DFT results

Task: estimate the PET-OMAD-S (machine-learned potential) result for Ta2ZnC (R-3m) (remark: without LO-TO splitting).
Answer: maximum zone-center phonon frequency (no LO-TO splitting) 698 1/cm

Q: What does PBEsol+DMFT give for ZrRu2N (P4/nmm) (on the lattice of ZrNb2N)?
A: The calculated energy band gap is 0.0 eV.

Task: estimate the PET-OMat-S (machine-learned potential) result for ZrMnZn3Hg (R3m) (+0.8% [0001] uniaxial strain).
Answer: volume 17 Å³ per atom

Q: What does TM give for MgCd2ZnSe4 (P1) (remark: doubtful: it includes the strain energy of another functional's geometry)?
A: The enthalpy of formation is -0.7 eV per atom.

Q: What does PET-MAD-S 1.6 (machine-learned potential) give for HfTaNbWSi2 (Amm2)?
A: The enthalpy of formation is -0.5 eV per atom.

Task: estimate the PET-MAD-S 1.6 (machine-learned potential) result for Hf3Al (Pm-3n).
Answer: volume 21 Å³ per atom

Task: estimate the r²SCAN result for PtRhNiAl3 (P4mm).
Answer: density of states N(E) averaged over approximately E_F ± 0.4 eV 0.379 states/eV per atom and E − E(I4/mmm ordering) 7.690 meV atom⁻¹

Q: What does PBEsol give for Ba2DyBiO6 (Fm-3m) (at a pressure of 8 GPa)?
A: The unit-cell edge length a is 8.428 Å, the volumetric mass density is 8.233 g/cc, the nearest-neighbor distance averaged over all atoms is 2.268 Å, the minimum first-shell coordination distance d_min of Ba is 2.980 Å, the maximum distance from Ba to its first-shell neighbors is 2.980 Å and the volume strain ε_V is -5.453 %.
Experimentally, Ba2DyBiO6 (Fm-3m) at ambient pressure has a = 8.583 Å (diffraction).

Task: estimate the HSE06 result for AgAl3Bi2Se2 (P-4m2).
Answer: calculated min. direct gap 0.383 eV

Task: estimate the r²SCAN result for HfTiAu2 (C2/m) (+2.4% uniaxial strain along [100]).
Answer: volume 18 Å³ per atom

Task: estimate the PBEsol result for Ag2ZrSSe2 (Cmc21) (remark: doubtful).
Answer: electron effective mass m* 0.52 m0

Q: What does PBEsol give for NaAlTe2 (I-42d)?
A: The volumetric mass density is 3.838 g/cc, the nearest-neighbor distance averaged over all atoms is 2.738 Å, the unit-cell edge length a is 7.188 Å, the unit-cell edge length c is 10.22 Å and the average Na-site bond length (4 nearest neighbors) is 3.107 Å.

Q: What does EAM (force field) give for TaTi3Co12 (Immm) (at a pressure of 3 GPa) (remark: doubtful: it relaxed to a cell whose proportions differ from the given one's by over 8%)?
A: The volume is 12 Å³ per atom.

Q: What does AM05+SOC give for TiTaNiAl5 (P4/mmm)?
A: The total magnetic moment per atom is 0.1 Bohr magnetons per atom.

Q: What does HSE06 give for Ca2Rh (Fm-3m)?
A: The volume is 28 Å³ per atom.

Q: What does PET-MAD-S 1.6 (machine-learned potential) give for GaAl4N2P3 (R3m) (+0.8% biaxial strain in the (10-10) plane)?
A: The energy relative to the unstrained structure is 1.428 meV atom⁻¹ and the mean biaxial stress (tension positive) is 1.760 GPa.